Calculated properties

La₃TiSb₅ [No. 193], -2% [112̄0] uniaxial strain | r2SCAN | lattice constant c 6.340 Å | density 7.100 g/cm³ | mean distance to the nearest neighbour 3.037 Å | shortest distance from Sb to its first shell of neighbours 2.840 Å | longest distance from Sb to its first shell of neighbours 3.577 Å [lab value: unstrained La3TiSb5 (P63/mcm): c = 6.278 Å (295 K, powder X-ray diffraction)]
Cu2Sb-type MnAlGe [P4/nmm], -0.5% uniaxial strain along [100] | PBEsol | lattice constant c 5.830 Å | density 5.958 g/cm³ | mean distance to the nearest neighbour 2.503 Å | shortest distance from Ge to its first shell of neighbours 2.494 Å | longest distance from Ge to its first shell of neighbours 2.721 Å | mean transverse strain 0.179 % [lab value: unstrained MnAlGe (P4/nmm): c = 5.933 Å; unstrained MnAlGe (tetragonal, P4/nmm): density = 5.65 g/cm³]